Computed values

ordered In$_{0.5}$Ga$_{0.25}$Al$_{0.25}$Sb$_{0.25}$As$_{0.75}$ (Cm) (-3% [100] uniaxial strain) was studied in DFT-PBEsol, where its energy difference ΔE with respect to the unstrained lattice equals 7.360 meV atom⁻¹ and its uniaxial normal stress (compression negative) equals -2.743 GPa.

Within DFT-PBEsol, ordered BaZr$_{0.5}$Ti$_{0.5}$O$_3$ (P4/mmm) ((001) biaxial strain, ε = -1.2%) is found to have a lattice constant a of 5.695 Å, a lattice constant c of 4.143 Å, a ρ of 6.300 g/cm^3, a mean nearest-neighbor separation of 2.165 Å, a shortest Zr nearest-neighbour distance of 2.071 Å and a d$_{max}$ from Zr to its first coordination shell of 2.079 Å.

A sheet of GeSe (in-plane ε$_{xx}$ = ε$_{yy}$ = +1.6%) was studied in DFT-PBE, where its ionization potential (IP) equals 4.7 eV.

CdSn5O6 (Cmm2) was studied in rVV10, where its calculated band gap E$_g$ equals 0.0 eV.

the barium manganese oxide Ba$_2$MnO$_3$ (C2/c) was studied in PBE+U, where its net magnetization equals 0.0 μ_B/atom.

A sheet of C (in-plane ε$_{xx}$ = ε$_{yy}$ = -1.6%) was studied in SCC-DFTB+LJ (tight binding), where its minimum optical phonon frequency ω$_{min}$ at the Γ point (imaginary modes negative) equals 763.1 1/cm.

Within DFT-PBE, Ga2B2N3P (Cm) (on the lattice of Al2B2N3P) is found to have a calculated band gap E$_g$ of 1.3 eV.

Within DFT-r2SCAN, lisitsynite (KBSi$_2$O$_6$) is found to have a lattice constant a of 4.705 Å, a unit-cell parameter b of 9.960 Å, a lattice constant c of 10.45 Å, a ρ of 2.742 g/cm^3, a mean nearest-neighbor separation of 1.649 Å and a shortest K nearest-neighbour distance of 2.679 Å. As measured, it has a = 4.704, b = 9.963, c = 10.435 Å (diffraction, on the paper's own axes).

ordered CdS$_{0.25}$Se$_{0.5}$Te$_{0.25}$ (Pmm2) (under uniaxial strain of +2% in the [010] direction, other dimensions fixed) was studied in DFT-PBEsol, where its energy difference ΔE with respect to the unstrained lattice equals 2.297 meV atom⁻¹ and its uniaxial normal stress (compression negative) equals 1.501 GPa.

Pb$_2$SnS$_2$Se (Imm2) was studied in DFT (LDA), where its average volume per atom equals 25 Å3/atom.

CsInMoS4 (F-43m) was studied in vdW-DF-cx, where its harmonic mean of the directional hole effective masses equals 0.988 m_e.

ordered Sn$_{0.5}$Si$_{0.5}$O$_2$ (C222$_1$) ((001) biaxial strain, ε = -2%) was studied in DFT-PBEsol, where its energy difference ΔE with respect to the unstrained lattice equals 1.223 meV atom⁻¹ and its avg. in-plane stress (+ = tension) equals -0.386 GPa.